formula & symmetry & case & theory & remark & result & experiment \\
\hline
CsVS2O8 & P-3 & neutral V-on-S antisite, 36-atom cell & HSE06 hybrid DFT & doubtful & computed widest gap in the density of states around E$_{F}$ 1.546 eV & - \\
thortveitite (scandium pyrosilicate) & C2/m & vanadium dopant on a scandium site, substitution level 1/8 & r2SCAN meta-GGA & doubtful & computed widest gap in the density of states around E$_{F}$ 2.040 eV & - \\
CsScS$_{2}$ & R3m & antimony dopant on a sulfur site (SbS) (site 2 of 2), substitution level 1/14 & r2SCAN+rVV10 & - & computed widest gap in the density of states around E$_{F}$ 1.089 eV; computed gap between the highest occupied and lowest unoccupied levels 0.000 eV & - \\
SrTa$_{4}$O$_{11}$ & P6$_{3}$22 & - & r2SCAN+rVV10 & - & computed widest gap in the density of states around E$_{F}$ 4.078 eV; computed gap between the highest occupied and lowest unoccupied levels 4.078 eV & - \\
ordered Mg$_{0.25}$Zn$_{0.75}$O & Cmmm & cadmium dopant on a zinc site (CdZn) (site 2 of 2), substitution level 1/12 & r2SCAN meta-GGA & - & computed widest gap in the density of states around E$_{F}$ 1.746 eV; computed gap between the highest occupied and lowest unoccupied levels 1.746 eV & Mg0.25Zn0.75O (alloy, P63mc): band gap 3.83 eV (film, optical absorption) \\
3R β-CuCNS & R3m & - & HSE06 hybrid DFT & - & computed widest gap in the density of states around E$_{F}$ 3.571 eV; computed gap between the highest occupied and lowest unoccupied levels 3.571 eV & optical gap 3.6 eV (β, p-type, absorption edge at 345 nm, diffuse reflectance) \\
dimagnesium silicate (Mg$_{2}$SiO$_{4}$) & Cmc2$_{1}$ & gallium dopant on a silicon site (GaSi), substitution level 1/6 & r2SCAN meta-GGA & - & computed widest gap in the density of states around E$_{F}$ 5.435 eV; computed gap between the highest occupied and lowest unoccupied levels 0.000 eV & undoped Mg2SiO4 (forsterite, Pnma): band gap 8.7 eV (300 K, normal-incidence specular reflectance) \\
ramsdellite titanium(IV) oxide & Pnma & lead dopant on a titanium site (PbTi), substitution level 1/8 & revM06 & - & computed widest gap in the density of states around E$_{F}$ 5.769 eV; computed gap between the highest occupied and lowest unoccupied levels 5.769 eV & TiO2 (TiO2(B)): band gap 3.0 eV (n-type) \\
Li2CdGeO4 & Pmn21 & - & HSE06 hybrid DFT & - & computed widest gap in the density of states around E$_{F}$ 4.148 eV; computed gap between the highest occupied and lowest unoccupied levels 4.148 eV & - \\
Cu$_{2}$CdO$_{4}$ & I4$_{1}$/a & - & DD-RSH-CAM & - & computed widest gap in the density of states around E$_{F}$ 2.605 eV; computed gap between the highest occupied and lowest unoccupied levels 2.605 eV & - \\
tungstenite (tungsten(IV) sulfide) & P6$_{3}$/mmc & - & rev-vdW-DF2 & - & computed widest gap in the density of states around E$_{F}$ 0.963 eV; computed gap between the highest occupied and lowest unoccupied levels 0.963 eV & band gap 1.35 eV (indirect, bulk) \\
Sr$_{4}$BiTe$_{2}$Br & I4/mmm & iodine dopant on a bromine site (IBr), substitution level 1/4 & r2SCAN meta-GGA & - & computed widest gap in the density of states around E$_{F}$ 1.354 eV; computed gap between the highest occupied and lowest unoccupied levels 1.354 eV & - \\
RbSbS2 & P-1 & - & DD-RSH-CAM & - & computed widest gap in the density of states around E$_{F}$ 3.251 eV; computed gap between the highest occupied and lowest unoccupied levels 3.251 eV & - \\
AgGaTe2 & I-42d & Al substituting for Ag, 10% Al & HSE06 hybrid DFT & - & computed widest gap in the density of states around E$_{F}$ 0.817 eV & undoped AgGaTe2 (chalcopyrite, I-42d): band gap 1.32 eV (300 K) \\
Cd$_{6}$SSe$_{3}$Te$_{2}$ & Pm & bismuth dopant on a tellurium site (BiTe) (site 1 of 2), substitution level 1/8 & M08-SO & doubtful: the run may have ended in a false, metastable or unconverged electronic or spin state & computed widest gap in the density of states around E$_{F}$ 1.532 eV; computed gap between the highest occupied and lowest unoccupied levels 1.532 eV; net spin magnetisation per cell 3 μ_B; highest spin moment of any atom 0.621 μ_B & - \\
AgBiOSe & P4/nmm & neutral vacant bismuth site (VBi), simulation box of 32 atoms & HSE06 hybrid DFT & doubtful: the run may have ended in a false, metastable or unconverged electronic or spin state & computed widest gap in the density of states around E$_{F}$ 1.198 eV & undoped AgBiOSe (P4/nmm): band gap 0.95 eV (powder, diffuse reflectance) \\